{"compound": "Zr5NiBi3", "space_group": "P63/mcm, No. 193", "method": "r²SCAN+rVV10", "volume [Å³/atom]": 21.6}
{"compound": "FePdP6", "space_group": "C2/m", "method": "DFT (r2SCAN)", "volume [Å³/atom]": 15.4}
{"compound": "AgP8I", "space_group": "P-1, No. 2", "method": "DFT (r2SCAN)", "volume [Å³/atom]": 28.5}
{"compound": "AcAgSn", "space_group": "P63/mmc, No. 194", "method": "DFT (r2SCAN)", "volume [Å³/atom]": 29.5}
{"compound": "phosphoryl nitride (PON)", "space_group": "Pnma, No. 62", "method": "hybrid DFT (HSE06)", "volume [Å³/atom]": 13.5}
{"compound": "Na2PdH2", "space_group": "I4/mmm, No. 139", "method": "DFT (r2SCAN)", "volume [Å³/atom]": 14.1}
{"compound": "Na2Ti3S6", "space_group": "R-3, No. 148", "method": "r²SCAN+rVV10", "volume [Å³/atom]": 19.4}
{"compound": "Hf2TiCS2", "space_group": "R-3m, No. 166", "method": "DFT (r2SCAN)", "volume [Å³/atom]": 14.9}
{"compound": "Ra3Ga2Se6", "space_group": "C2/c, No. 15", "method": "r²SCAN+rVV10", "volume [Å³/atom]": 31.7}
{"compound": "TaPt3", "space_group": "Pmmn, No. 59", "lab value": "volume = 15.39 Å³/atom (diffraction)", "method": "DFT (r2SCAN)", "volume [Å³/atom]": 15.6}
{"compound": "Sb4Te3", "space_group": "R3m, No. 160", "lab value": "Sb4Te3 (R-3m): volume = 31.50 Å³/atom (293 K, diffraction)", "method": "rev-vdW-DF2", "volume [Å³/atom]": 33.1}
{"compound": "NaAgCdAs2", "space_group": "I-4m2, No. 119", "method": "DFT (r2SCAN)", "volume [Å³/atom]": 22.6}
{"compound": "Cs3Au3Sb2", "space_group": "R-3m, No. 166", "method": "DFT (r2SCAN)", "volume [Å³/atom]": 37.7}
{"compound": "lithium sulfocyanate (LiSCN)", "space_group": "Pmmn, No. 59", "method": "r²SCAN+rVV10", "volume [Å³/atom]": 14.8}
{"compound": "NaAlSiO4", "space_group": "I-4, No. 82", "lab value": "NaAlSiO4 (P32): volume = 13.44 Å³/atom (300 K, diffraction)", "method": "DFT (r2SCAN)", "volume [Å³/atom]": 13.2}
{"compound": "ThIrP", "space_group": "I41md, No. 109", "method": "DFT (r2SCAN)", "volume [Å³/atom]": 20.1}
{"compound": "YCdTe", "space_group": "P4/nmm, No. 129", "method": "DFT (r2SCAN)", "volume [Å³/atom]": 27.8}
{"compound": "W2TcAlSi5", "space_group": "I4mm, No. 107", "method": "DFT (r2SCAN)", "volume [Å³/atom]": 13.4}
{"compound": "SrCaSi", "space_group": "Pnma, No. 62", "lab value": "volume = 30.63 Å³/atom (diffraction)", "method": "DFT (r2SCAN)", "volume [Å³/atom]": 30.3}
{"compound": "KF5", "space_group": "I4/mmm, No. 139", "method": "vdW-DF3-opt2", "volume [Å³/atom]": 14.6}
{"compound": "Ta3Ga2", "space_group": "P4/mbm", "method": "r²SCAN+rVV10", "volume [Å³/atom]": 16.3}
{"compound": "KY3Zn4Te2", "space_group": "R-3m, No. 166", "method": "DFT (r2SCAN)", "volume [Å³/atom]": 26.2}
{"compound": "SrCaPb", "space_group": "Pnma, No. 62", "lab value": "volume = 35.84 Å³/atom (diffraction)", "method": "hybrid DFT (HSE06)", "volume [Å³/atom]": 35.3}
{"compound": "Ca2RuH6", "space_group": "Fm-3m, No. 225", "method": "r²SCAN+rVV10", "volume [Å³/atom]": 10.2}
{"compound": "Ba2CaH2Te2", "space_group": "I4/mmm, No. 139", "method": "DFT (r2SCAN)", "volume [Å³/atom]": 30.3}
{"compound": "Sc2ZrC2", "space_group": "R-3m, No. 166", "method": "DFT (r2SCAN)", "volume [Å³/atom]": 16.3}
{"compound": "chalcopyrite magnesium silicon diphosphide", "lab value": "volume = 20.65 Å³/atom (diffraction)", "method": "DFT (r2SCAN)", "volume [Å³/atom]": 20.9}
{"compound": "Li2Ca3C4", "space_group": "I4/mmm", "method": "DFT (r2SCAN)", "volume [Å³/atom]": 15.8}
{"compound": "CaMg6ZrB4", "space_group": "P3m1, No. 156", "method": "DFT (PBEsol)", "volume [Å³/atom]": 16.7}
{"compound": "BTeO3F", "space_group": "R3, No. 146", "method": "r²SCAN+rVV10", "volume [Å³/atom]": 13.1}
{"compound": "SnP2Se6", "space_group": "R3, No. 146", "method": "r²SCAN+rVV10", "volume [Å³/atom]": 26.0}
{"compound": "dimolybdenum phosphide (Mo2P)", "space_group": "Pmmn, No. 59", "method": "DFT (r2SCAN)", "volume [Å³/atom]": 14.9}